Calculated properties

* B2 FeRh (Pm-3m): r2SCAN+DMFT at 600 K with a fixed double counting magnetic-ion share of the DMFT DOS at the gap edge where that share is smaller (0 if gapless or if a wide band sets the gap) 0.00 %, site-averaged persistent magnetic moment μ_Fe in DMFT 2.79 Bohr magnetons
* (11-26) Co6Ga3GeMn6 surface (R-3m): DFT (r2SCAN) surface energy γ 2.03 J/m^2
* BaCd2Cl6 (P-31m): AFQMC on cohesion (against r2SCAN+rVV10) AFQMC correction to the cohesive energy -0.10 eV atom⁻¹
* Al2Co3Sc (P-3m1): DFT (r2SCAN) compression modulus 134 GPa
* Cu3FeS8 (R-3): r2SCAN+rVV10 shear modulus 60 GPa, Young's modulus of elasticity 152 GPa
* RbLiMoO4 (P63): DFT (r2SCAN) compression modulus 27 GPa
* Tc2Si (Pnma): DFT (r2SCAN) (remark: the magnetic order is undecided) net magnetic moment μ 0.00 μB/atom
* BaO6Ru2 (P-31m): DFT (r2SCAN) shear modulus 38 GPa, Young's modulus of elasticity 100 GPa
* ZrSe2Cl2 (C2/m): hybrid DFT (HSE06) calculated band gap 1.69 eV
* K2Zn(SO4)2·6H2O (P21/c): r2SCAN+U+rVV10 calculated smallest direct band-gap energy E_g,dir 5.68 eV
* clinohedrite (CaZnSiO4·H2O): HSE06, without spin-orbit coupling calculated absorber band gap in the cell 5.66 eV
* Al2S3 (R-3c): hybrid DFT (HSE06) calculated smallest direct band-gap energy E_g,dir 3.69 eV; vs experiment: Al2S3 (α, P61): band gap 4.1 eV (300 K)
* Li2TeS3 (P21/c): hybrid DFT (HSE06) calculated smallest direct band-gap energy E_g,dir 1.66 eV; vs experiment: band gap 1.95 eV (powder, diffuse reflectance)
* (001) GaNiTa4 surface (P4/mcc), spin-paired calculation: DFT (r2SCAN) work function 4.52 eV
* Cu2O7Sr2TlY (P4/mmm): DFT (r2SCAN) net magnetic moment μ 0.00 μB/atom
* 2H-S2Sn: AFQMC on cohesion (against r2SCAN+rVV10) AFQMC correction to the cohesive energy -0.08 eV atom⁻¹
* CMn2PrSi2 (P4/mmm): DFT (r2SCAN) (remark: 4f moments left out) net magnetic moment μ 0.00 μB/atom
* Cl5InNa2 (Cmcm): r2SCAN+rVV10 shear modulus 6 GPa, Young's modulus of elasticity 15 GPa
* Ca4Hf4O11 (Pm): the RPA on the volume (on r2SCAN's orbitals) RPA equilibrium volume 13.31 A^3/atom
* Ca3Sn2O7 (Cmcm): DFT (r2SCAN) net magnetic moment μ 0.00 μB/atom
* BaCa2P2 (P-3m1), (10-11) surface: r2SCAN+rVV10 valence band maximum below the vacuum level 3.39 eV
* (011) Na2O7Si2Zn2 surface (Ama2): DFT (r2SCAN) (remark: perhaps lowered by a distortion) surface energy γ 0.87 J/m^2
* FeSiB (C2/m), double counting: fixed, bands: pbesol, kelvin: 300: PBEsol+DMFT at 300 K with a fixed double counting, paramagnetic paramagnetic DMFT band gap 0.0 eV, DMFT mass renormalization 2.33, DMFT Sommerfeld coefficient per mole of formula units 15.6 mJ/(mol K²), max. long-lived local moment m_z (DMFT, PM phase) 0.40 Bohr magnetons, maximum DMFT instantaneous local moment √⟨m_z²⟩ 1.70 Bohr magnetons
* Li3SrPd (P21/m): DFT (r2SCAN) ρ_calc 3.06 g/cm3, energy relative to competing phases 27 meV per atom, E_coh 2.35 eV atom⁻¹, electronic density of states at the Fermi level N(E_F) 0.39 per eV per atom